Fe₄ZnMgO₈ [R3m]
functional: PBE+U
cell parameter a: 6.011 angstrom
lattice constant c: 14.72 angstrom

Co [Fm3̄m]
functional: LAK
mean density of states in a window of roughly ±0.2 eV centred on E_F: 0.625 states/eV per atom
Fermi-surface average of v_F: 5.373 10⁵ m/s
spin polarization near E_F: -61.15 %
arithmetic mean of the Voigt and Reuss shear moduli: 94.59 GPa
Hill Young's modulus E_H: 242.3 GPa
second-order elastic constant C11: 242.1 GPa
lab value: Young's modulus = 199.7 GPa (β (fcc), 298 K), C11 = 225 GPa (298 K); Co (ε, hexagonal, P63/mmc): shear modulus = 76 GPa

NiSi [Pmmn], +2.4% (010) biaxial strain
functional: SevenNet-0 (machine-learned potential)
remark: doubtful: it relaxed to a cell whose proportions differ from the given one's by over 8%
cell volume per atom: 11.7 A^3/atom
lab value: unstrained NiSi (Pnma): volume = 12.15 Å³/atom (diffraction)

MnZnTi2O6 [R3]
functional: rigid-ion Morse (force field)
second-order elastic constant C44: 46.78 GPa
Poisson's ratio (Hill): 0.299
isotropic aggregate V_P: 7.151 km/s
polycrystalline transverse sound velocity: 3.828 km/s
Debye temperature from elastic constants: 576.2 K

L12 AgAu3 [Pm-3m]
functional: EAM (force field)
cell volume per atom: 16.8 A^3/atom

NbHfO₄ [P4̄m2]
functional: rev-vdW-DF2
remark: doubtful: the average over energy may be far from the value at the Fermi level itself, and can even change the other way
mean density of states in a window of roughly ±0.2 eV centred on E_F: 0.653 states/eV per atom

defect chalcopyrite CdGa2Te4 [I-4]
functional: PBE+D3(BJ)
cell volume per atom: 31.4 A^3/atom
lab value: volume = 31.32 Å³/atom (diffraction)

GaN
functional: DFT (PBE)
arithmetic mean of the Voigt and Reuss shear moduli: 104.5 GPa
Hill Young's modulus E_H: 260.2 GPa
second-order elastic constant C11: 323.3 GPa
second-order elastic constant C12: 111.4 GPa
second-order elastic constant C13: 77.97 GPa
lab value: shear modulus = 120 GPa (isotropic average), Young's modulus = 294 GPa, C11 = 390 GPa (single crystal, 300 K), C12 = 143 GPa (wurtzite), C13 = 106 GPa (wurtzite, single crystal, bulk)

ZrHf₃N₄ [C2/m]
functional: SCAN
calculated VBM–CBM gap: 0.00 eV

Cd₅Se₄Te [I4̄m2]
functional: r2SCAN meta-GGA
remark: doubtful: it includes the strain energy of another functional's geometry
formation energy from the elements: -0.70 eV atom⁻¹

AlSi₂Se₆ [C222]
functional: MACE-MPA-0 (machine-learned potential)
remark: doubtful: it relaxed to a cell whose proportions differ from the given one's by over 8%; without LO-TO splitting
top zone-centre optical mode: 399 cm^-1

B6As [R-3m]
functional: DFT-LDA
calculated minimum direct band gap: 2.715 eV
lab value: B6As (R-3m): smallest direct gap = 3.46 eV (film, room-temperature spectroscopic ellipsometry)